DFT results

Crystal & Space group & System & Theory & Remark & Calculated band gap [eV] & experiment \\
\hline
CH7P7O4 & #7 & +2% biaxial strain in the (100) plane & HISS & - & 2.11 & - \\
Mg3Hg2SeTe4 & R3m & +2% biaxial strain in the (0001) plane, other dimensions held & r2SCAN & - & 0.68 & - \\
B2 AgCd & - & +2.25% biaxial strain in the (001) plane, other dimensions held & SCAN & - & 0.00 & unstrained AgCd (Pm-3m): band gap = 0 eV (metallic, no gap) \\
ordered GeSe0.6Te0.4 & #12 & at 1.5 GPa & GW (G0W0@r2SCAN) & doubtful: the gap is so narrow that the bands may be crossed or inverted & 0.13 & - \\
K2CdGe (potassium cadmium germanide) & #63 & at 3 GPa & HSE06 & - & 0.31 & - \\
Ba2CdSe2F2 & #115 & - & HSE06 & - & 2.89 & - \\
Ag3AlS4 & I-42m & - & HSE06 & - & 0.00 & - \\
orthorhombic MoO3 & - & - & HSE06 & - & 2.99 & optical gap = 3.05 eV (direct edge, optical spectra) \\
Sr2AlNbO6 (strontium aluminum niobium oxide) & #123 & -2% uniaxial strain along [001] & HSE06 & - & 1.84 & - \\
ordered Zr0.5Ti0.5B & #14 & - & OFR2 & - & 0.00 & - \\
Au2HgSiSTe3 & #8 & - & HSE06 & - & 0.84 & - \\
Ru & Im-3m & - & MS2 & - & 0.00 & Ru (hexagonal, P63/mmc): band gap = 0 eV (a metal, no gap) \\
BaTiSe3 (barium titanium selenide) & #194 & +1% uniaxial strain along [0001] & vdW-DF-cx & - & 0.00 & unstrained BaTiSe3 (P63/mmc): band gap = 0.2 eV (polarised FTIR transmission) \\
Zn3As2 & R-3c & - & LDA & - & 0.00 & Zn3As2 (α): band gap = 0.93 eV (298 K) \\
Hg-Sn-Bi compound HgSnBi2 & #225 & at 1.5 GPa & r2SCAN & - & 0.00 & - \\
KVCl6 (potassium vanadium chloride) & #216 & +1% uniaxial strain along [111] & mTASK & doubtful: the differences between the cells may be largely numerical noise or rounding & 1.61 & - \\